According to hybrid DFT (HSE06), tetragonal Sr₇Bi₃O₂ in I4/mmm, no. 139 has a calculated energy gap of 0.0 eV. According to WC, La3FeO6 in Cmc21 has a calculated energy gap of 1.5 eV. According to DFT-PBEsol, vysotskite (PdS) in P4₂/m, no. 84 ([100] axis strained uniaxially by +1.2%) has a calculated energy gap of 0.0 eV. In the lab, unstrained PdS (P42/m) shows a band gap of 1.6 eV. At the hybrid DFT (HSE06) level, orthorhombic Ge₃Se₂S in Amm2, no. 38 ((001) in-plane biaxial strain of +1.6%, no out-of-plane cell relaxation) shows a calculated energy gap of 0.0 eV. According to evGW@r2SCAN, alpha-PbO2-type SiO₂ has a calculated energy gap of 9.7 eV. As measured, SiO2 (amorphous, fused silica) has a band gap of 8.9 eV. At the rev-vdW-DF2 level, orthorhombic Si₃N in Cmmm, no. 65 (at 4.5 gigapascals) shows a calculated energy gap of 0.0 eV. At the DFT (r2SCAN) level, orthorhombic Sr₄AuZn₃ in Pmm2, no. 25 (-2% biaxial strain parallel to (001)) shows a calculated energy gap of 0.0 eV. At the hybrid DFT (HSE06) level, hexagonal HfSe in P6₃/mmc, no. 194 (cell parameters taken from TiSe) shows a calculated energy gap of 0.0 eV. At the evGW0@r2SCAN level, B2SbAs in Cm (+3% uniaxial strain along [100]) shows a calculated energy gap of 1.1 eV. According to DFT (LDA), rhombohedral VMoS₂Te₂ in R3m, no. 160 (cell parameters taken from WMoS₂Te₂) has a calculated energy gap of 0.0 eV. At the r2SCAN+D3(BJ) level, triclinic C₁₈H₁₂Br₄ in P1̄, no. 2 (at 4 gigapascals) shows a calculated energy gap of 1.2 eV. At the DFT (r2SCAN) level, rhombohedral C₃H₁₂AlN in R3m, no. 160 (+1.2% biaxial strain parallel to (112̄0)) shows a calculated energy gap of 5.8 eV. According to DFT-PBEsol, monoclinic InAl₇As₇P in Cm, no. 8 (+3% biaxial strain parallel to (100)) has a calculated energy gap of 1.1 eV. At the PBEsol+SOC level, hexagonal Fe₂AsTe in P6₃/mmc, no. 194 shows a calculated energy gap of 0.0 eV. According to DFT (r2SCAN), monoclinic CoPd₄Ni₈ in C2/m, no. 12 has a calculated energy gap of 0.0 eV. At the hybrid DFT (HSE06) level, tetragonal Li₂MnCl₄ in I4̄, no. 82 (parallel spins) shows a calculated energy gap of 5.8 eV. According to DFT (r2SCAN), orthorhombic Pt₃Rh₃Al₂ in Pmmm, no. 47 has a calculated energy gap of 0.0 eV. At the DFT-PBEsol level, H-type La2Si2O7 in P-1 (+0.75% uniaxial strain along [010]) shows a calculated energy gap of 4.8 eV. According to TM, tetragonal In₂Al₂NAs₃ in P4̄m2, no. 115 has a calculated energy gap of 0.0 eV. At the hybrid DFT (HSE06) level, rhombohedral ordered GaP₀.₈As₀.₂ in R3̄m, no. 166 (cell parameters taken from In₅P₄As) shows a calculated energy gap of 0.0 eV. Experiment gives unstrained GaP0.8As0.2 (alloy, F-43m) a band gap of 2.06 eV (polycrystal, indirect, photovoltaic and luminescence). At the WC level, Mn2Ge in P63/mmc shows a calculated energy gap of 0.0 eV. At the vdW-DF2 level, orthorhombic Au₇Cu₂In₂ in Immm, no. 71 (-1.5% biaxial strain parallel to (001)) shows a calculated energy gap of 0.0 eV. At the B3LYP level, monoclinic YAlCl₆ in C2, no. 5 (+1% biaxial strain parallel to (001)) shows a calculated energy gap of 6.2 eV. According to DFT-PBEsol, Sr3HfMn2O9 in P-3m1 has a calculated energy gap of 1.7 eV. According to revTPSS, triclinic BiNbO₄ in P1̄, no. 2 (+1% biaxial strain parallel to (010)) has a calculated energy gap of 2.8 eV. In the lab, BiNbO4 (P-1) shows an optical gap of 3.36 eV (at an unstated temperature, by diffuse reflectance, on a polycrystal). According to DD-PBE0, trigonal CaPbTeO₆ in P312, no. 149 (cell parameters taken from SrPbTeO₆) has a calculated energy gap of 3.9 eV. At the DFT-PBEsol level, BaMo2O4 in I41/amd shows a calculated energy gap of 0.0 eV. According to B1WC, tetragonal AgInSe₂ (uniaxial [001] strain of +2.4%, laterally clamped) has a calculated energy gap of 0.8 eV. In experiments on unstrained AgInSe2 (chalcopyrite, I-42d), the band gap is 1.24 eV (direct). According to DFT-PBEsol, Pt2Mo-type VNi₂ in Immm, no. 71 ((001) in-plane biaxial strain of +3.6%, no out-of-plane cell relaxation) has a calculated energy gap of 0.0 eV. At the DFT-PBEsol level, orthorhombic In₂Te in Fmm2, no. 42 shows a calculated energy gap of 0.0 eV. At the hybrid DFT (HSE06) level, tetragonal TiNi in P4/nmm, no. 129 shows a calculated energy gap of 0.0 eV. In the lab, TiNi (phase not stated) shows a band gap of 0 eV (metallic, no gap). At the evGW@r2SCAN level, orthorhombic MgGeS₃ in Pnma, no. 62 shows a calculated energy gap of 1.2 eV.